According to r²SCAN+D3(BJ)-ATM, C6H6N4O2 [P-1] (at 6 GPa) (remark: doubtful: the cell isn't fully relaxed) has a hole mass (harmonic mean over directions) of 4.200 m_e.
According to MVS, CdP2 [Pna21] (+2% biaxial strain in the (100) plane) has a hole mass (harmonic mean over directions) of 0.566 m_e.
According to PBEsol, HgZn4S3Se2 [I-4m2] has a hole mass (harmonic mean over directions) of 0.262 m_e, a shear modulus (Hill average) of 27.32 GPa, a Young's modulus (Hill average) of 72.46 GPa, an elastic constant C11 of 113.2 GPa and an elastic constant C12 of 35.56 GPa.
According to PBEsol, Ba4Zr3TiO12 [P4/mmm] (at 2 GPa) (remark: doubtful) has a hole mass (harmonic mean over directions) of 1.376 m_e.
According to r2SCAN, SO2 (sulfurous anhydride) [Aea2] (at 1 GPa) has a hole mass (harmonic mean over directions) of 1.849 m_e.
According to rev-vdW-DF2, Mg2MnCl6 [C2/m] (spins ferromagnetic) (remark: doubtful) has a hole mass (harmonic mean over directions) of 1.596 m_e.
According to PBEsol, CuZn2P2O8 [P-1] has a hole mass (harmonic mean over directions) of 2.609 m_e and a largest spin moment on one atom of 0.616 μB.
At the PBEsol level, Ba2CrNbO6 [Fm-3m] (+0.8% uniaxial strain along [111]) (remark: not the ground state; doubtful) shows a hole mass (harmonic mean over directions) of 2.780 m_e.
At the PBEsol level, TlGaTe2 [Ama2] (on the lattice of CsGaTe2) shows a hole mass (harmonic mean over directions) of 0.565 m_e. In the lab, unstrained TlGaTe2 (I4/mcm) shows a hole mass of 0.73 m_e (Hall effect analysis).
At the r2SCAN level, NiAs-type magnesium telluride (+4.5% biaxial strain in the (0001) plane, other dimensions held) shows a hole mass (harmonic mean over directions) of 0.309 m_e, an energy relative to the unstrained cell of 37.10 meV/atom and a mean in-plane stress, positive in tension of 4.574 GPa.
According to GFN1-xTB (tight binding), an atomically thin sheet of WMoS3Se (+2% uniaxial strain in its plane, at right angles to a shortest lattice vector) has a hole mass (harmonic mean over directions) of 1.221 m_e, an energy relative to the unstrained cell of 3.382 meV/atom and a uniaxial stress, positive in tension of 1.729 N/m.
According to PBEsol, GaLuO3 [R3m] has a hole mass (harmonic mean over directions) of 1.678 m_e.
According to vdW-DF-cx+U, CdMnSe2 [Cm] has a hole mass (harmonic mean over directions) of 0.326 m_e and a largest spin moment on one atom of 4.569 μB.
At the r2SCAN level, MnCdS2 [P-4m2] (remark: not the ground state; doubtful) shows a hole mass (harmonic mean over directions) of 0.837 m_e.
According to LAK, Al7As4Sb3 [R3] (+1.6% uniaxial strain along [0001]) has a hole mass (harmonic mean over directions) of 0.267 m_e.
According to TASK, CsKZnPb [Ama2] (remark: doubtful) has a hole mass (harmonic mean over directions) of 2.189 m_e.
At the TASK level, LaZrSbO6 [P312] (remark: doubtful) shows a hole mass (harmonic mean over directions) of 1.879 m_e.
According to r2SCAN, Ag2InAsSe4 [I-4] has a hole mass (harmonic mean over directions) of 0.859 m_e.
According to r2SCAN, Cs2MgGe [Cmcm] has a hole mass (harmonic mean over directions) of 0.881 m_e, a shear modulus (Hill average) of 5.13 GPa, a Young's modulus (Hill average) of 13.60 GPa, a Poisson's ratio (Hill average) of 0.326 and a longitudinal speed of sound in a polycrystal of 2.378 km/s.
According to r2SCAN, YBiO4 [I41/amd] (-0.8% biaxial strain in the (001) plane) (remark: doubtful) has a hole mass (harmonic mean over directions) of 0.858 m_e.
At the GLLB-SC level, InAl5As3P3 [P3m1] (-2.25% uniaxial strain along [11-20], other dimensions held) shows a hole mass (harmonic mean over directions) of 0.329 m_e.
According to r2SCAN, Li5PSe [P4/mmm] (remark: doubtful) has a hole mass (harmonic mean over directions) of 0.479 m_e.
At the r2SCAN level, Li2MgF4 [Cmmm] (remark: doubtful) shows a hole mass (harmonic mean over directions) of 3.320 m_e.
At the r²SCAN+rVV10 level, C6H4F8N2O6 [P-1] (-0.8% biaxial strain in the (100) plane) (remark: doubtful) shows a hole mass (harmonic mean over directions) of 4.658 m_e.